Simulation summary

1. A15 V3Au in Pm-3n, -2% uniaxial strain along [110]: DFT-PBEsol electronic density of states near the Fermi level (within about 0.2 eV) 1.722 states/eV per atom, strain energy 2.758 meV per atom, stress along the uniaxial loading direction (positive for tension) -3.479 GPa
2. Pd2Pt2Al intermetallic in I4/mmm, no. 139: DFT-PBEsol electronic density of states near the Fermi level (within about 0.2 eV) 0.974 states/eV per atom
3. calcium ruthenium iron phosphide (CaRuFeP2) in I-4m2, no. 119: DFT-r2SCAN electronic density of states near the Fermi level (within about 0.2 eV) 0.331 states/eV per atom, polycrystalline shear modulus in the Voigt-Reuss-Hill approximation 80.21 GPa, Hill-averaged Young's modulus 188.8 GPa, C11 290.9 GPa, C12 99.66 GPa, C13 47.68 GPa
4. potassium hexachlorotantalate(IV) in Fm-3m, no. 225: DFT (LDA) electronic density of states near the Fermi level (within about 0.2 eV) 0.929 states/eV per atom
5. Al2B3N4As in Imm2, no. 44: HSE06+D3(BJ) electronic density of states near the Fermi level (within about 0.2 eV) 0.065 states/eV per atom
6. inverse Heusler Mn2CoGe, uniaxial [110] strain of +3.6%, laterally clamped: DFT-r2SCAN electronic density of states near the Fermi level (within about 0.2 eV) 0.986 states/eV per atom, mean Fermi velocity ⟨v_F⟩ 2.649 10⁵ m/s, electron spin polarization in an energy window around E_F -56.15 %, largest single-site spin moment (m_max) 3.221 μB
7. tin indium nitride (Sn2InN) in R3m, no. 160: SG4 electronic density of states near the Fermi level (within about 0.2 eV) 0.355 states/eV per atom, mean Fermi velocity ⟨v_F⟩ 8.782 10⁵ m/s
8. Ni3Co2 intermetallic in Cmmm, no. 65: DFT-r2SCAN electronic density of states near the Fermi level (within about 0.2 eV) 0.735 states/eV per atom, electron spin polarization in an energy window around E_F -62.32 %, largest single-site spin moment (m_max) 2.006 μB
9. B2 RhIn: r2SCAN+rVV10 electronic density of states near the Fermi level (within about 0.2 eV) 0.580 states/eV per atom, mean Fermi velocity ⟨v_F⟩ 3.909 10⁵ m/s
10. Sr2Pd4As3Pb in P-4m2, -2.25% biaxial strain in the (110) plane: DFT-HSE06 electronic density of states near the Fermi level (within about 0.2 eV) 0.411 states/eV per atom
11. BaPbNCl in Pmm2, no. 25, at 1.5 GPa: DFT-PBEsol electronic density of states near the Fermi level (within about 0.2 eV) 0.253 states/eV per atom, mean Fermi velocity ⟨v_F⟩ 4.272 10⁵ m/s
12. Ti3Cu4 intermetallic in I4/mmm, no. 139, uniaxial strain ε = +1.5% along [110]: DFT-r2SCAN electronic density of states near the Fermi level (within about 0.2 eV) 0.394 states/eV per atom, electron spin polarization in an energy window around E_F -7.72 %, largest single-site spin moment (m_max) 0.375 μB [experimental value: unstrained Ti3Cu4 (I4/mmm): ordered moment = 0.17 μB (single crystal, for Ti, 5 K, single-crystal neutron diffraction)]
13. GST124 in R-3m, no. 166, +3% biaxial strain parallel to (0001): DFT-r2SCAN electronic density of states near the Fermi level (within about 0.2 eV) 0.450 states/eV per atom, average in-plane normal stress (+ tensile, − compressive) 1.434 GPa
14. HfTi4N5 in I4/mmm, +2.25% uniaxial strain along [110]: DFT-PBEsol electronic density of states near the Fermi level (within about 0.2 eV) 0.416 states/eV per atom, strain energy 8.249 meV per atom, stress along the uniaxial loading direction (positive for tension) 11.36 GPa
15. Sc4SnSbTe2 in P2/m, no. 10: DFT (LDA) electronic density of states near the Fermi level (within about 0.2 eV) 0.360 states/eV per atom
16. strontium niobium antimonide (SrNbSb2) in R-3m, no. 166: MVS electronic density of states near the Fermi level (within about 0.2 eV) 0.697 states/eV per atom, mean Fermi velocity ⟨v_F⟩ 3.040 10⁵ m/s
17. TaNbVN3 in P3m1, +0.5% biaxial strain in the (0001) plane: WC electronic density of states near the Fermi level (within about 0.2 eV) 0.138 states/eV per atom, strain energy 1.080 meV per atom, average in-plane normal stress (+ tensile, − compressive) 3.733 GPa
18. ordered Mg0.625Zn0.375 in Cmmm, no. 65: DFT-r2SCAN electronic density of states near the Fermi level (within about 0.2 eV) 0.304 states/eV per atom
19. CePt2Zn3 intermetallic in P6/mmm, no. 191: DFT-r2SCAN electronic density of states near the Fermi level (within about 0.2 eV) 1.263 states/eV per atom, electron spin polarization in an energy window around E_F 61.73 %, largest single-site spin moment (m_max) 0.646 μB
20. PbSiGe2 in Amm2, no. 38, uniaxial strain ε = +1.6% along [100]: DFT-r2SCAN electronic density of states near the Fermi level (within about 0.2 eV) 0.054 states/eV per atom, strain energy 1.813 meV per atom, stress along the uniaxial loading direction (positive for tension) 1.403 GPa
21. Pt7Al intermetallic in Fm-3m, no. 225, uniaxial strain ε = +2% along [111]: r2SCAN+SOC (remark: doubtful: the average over energy may be far from the value at the Fermi level itself, and can even change the other way) electronic density of states near the Fermi level (within about 0.2 eV) 0.945 states/eV per atom
22. HfCu2 in I4/mmm: DFT-PBEsol electronic density of states near the Fermi level (within about 0.2 eV) 0.480 states/eV per atom, mean Fermi velocity ⟨v_F⟩ 2.667 10⁵ m/s
23. Ru2PtAl4 intermetallic in R-3m, no. 166: DFT-r2SCAN electronic density of states near the Fermi level (within about 0.2 eV) 0.411 states/eV per atom, polycrystalline shear modulus in the Voigt-Reuss-Hill approximation 71.33 GPa, Hill-averaged Young's modulus 188.6 GPa, C11 301.9 GPa, C12 127.6 GPa, C13 118.5 GPa
24. vanadium gallium silicide (V4GaSi) in P4/mmm, no. 123: DFT-r2SCAN electronic density of states near the Fermi level (within about 0.2 eV) 0.710 states/eV per atom
25. magnesium vanadium nitride (MgV3N) in Pm-3m, no. 221, constrained to the MgTi3N lattice: r2SCAN+SOC electronic density of states near the Fermi level (within about 0.2 eV) 0.736 states/eV per atom, largest single-site spin moment (m_max) 1.326 μB, largest magnitude of the atomic orbital moment μ_L 0.031 μB
26. WCo3 in Pm-3n, no spin: DFT-r2SCAN electronic density of states near the Fermi level (within about 0.2 eV) 2.147 states/eV per atom, total energy with respect to the ferromagnetically initialised solution 253.6 meV per Co atom
27. CaNi4In2Sn intermetallic in R-3m, no. 166: DFT-r2SCAN electronic density of states near the Fermi level (within about 0.2 eV) 0.494 states/eV per atom
28. PtPd2Zn6 in C2/m, -2.25% biaxial strain in the (001) plane, other dimensions held: HISS electronic density of states near the Fermi level (within about 0.2 eV) 0.196 states/eV per atom, strain energy 14.33 meV per atom, average in-plane normal stress (+ tensile, − compressive) -7.615 GPa
29. cadmium tin zinc selenide (Cd2Sn2ZnSe5) in R3m, no. 160, at 1.5 GPa: DFT-r2SCAN electronic density of states near the Fermi level (within about 0.2 eV) 0.076 states/eV per atom
30. Cr7Ga3 in C2/m, +3% uniaxial strain along [010]: DFT-PBEsol (remark: doubtful) electronic density of states near the Fermi level (within about 0.2 eV) 0.476 states/eV per atom, electron spin polarization in an energy window around E_F -21.03 %, largest single-site spin moment (m_max) 1.959 μB, strain energy 6.296 meV per atom, stress along the uniaxial loading direction (positive for tension) 5.617 GPa
31. Mg2La2Sb2C in I4/mmm: DFT-r2SCAN electronic density of states near the Fermi level (within about 0.2 eV) 0.126 states/eV per atom, polycrystalline shear modulus in the Voigt-Reuss-Hill approximation 38.53 GPa, Hill-averaged Young's modulus 94.61 GPa, C11 117.2 GPa, C12 57.11 GPa, C13 20.42 GPa
32. NaC in P-6m2: LAK electronic density of states near the Fermi level (within about 0.2 eV) 0.652 states/eV per atom, mean Fermi velocity ⟨v_F⟩ 5.059 10⁵ m/s